compound & symmetry & system & functional & remark & result & measured \\
\hline
ordered SrSb₁.₅As₀.₅P & P1 & - & PET-OMat-S (machine-learned potential) & without LO-TO splitting & highest Γ-point phonon frequency 414 cm^-1 & - \\
Cr₅Se₂Te₆ & C2/m & - & MACE-MPA-0 (machine-learned potential) & - & enthalpy of formation -0.3 eV per atom & - \\
Cd₃Mg₂O₆Zn & P2/m & -0.5% uniaxial strain along [010] & DFT (r2SCAN) & - & distance from oxygen to the furthest atom in its first coordination sphere 2.547 Å; average strain perpendicular to the loading direction 0.157 % & - \\
Mo₃V₂ & R3̄m & - & MACE-MPA-0 (machine-learned potential) & - & K0 280 GPa & - \\
CuMgSe₄Zn₂ & I4̄2m & +1% uniaxial strain along [100] & DFT-PBEsol & - & strain energy Es 0.161 meV/atom; uniaxial stress (tension positive) 0.217 GPa & - \\
AsBr₆InRb₂ & R3̄ & - & DFT-PBEsol & - & cell volume per atom 34 A^3/atom & - \\
C₁₆H₁₁N₃ & P1̄ & at 1 GPa & rVV10 & - & cell volume per atom 9 A^3/atom & C16H11N3 (P-1) at ambient pressure: volume 9.89 Å³/atom (293 K, diffraction) \\
Zr3GeO8 & I-42m & -0.8% uniaxial strain along [001] & rigid-ion Morse (force field) & - & strain energy Es 0.931 meV/atom; uniaxial stress (tension positive) -3.397 GPa & - \\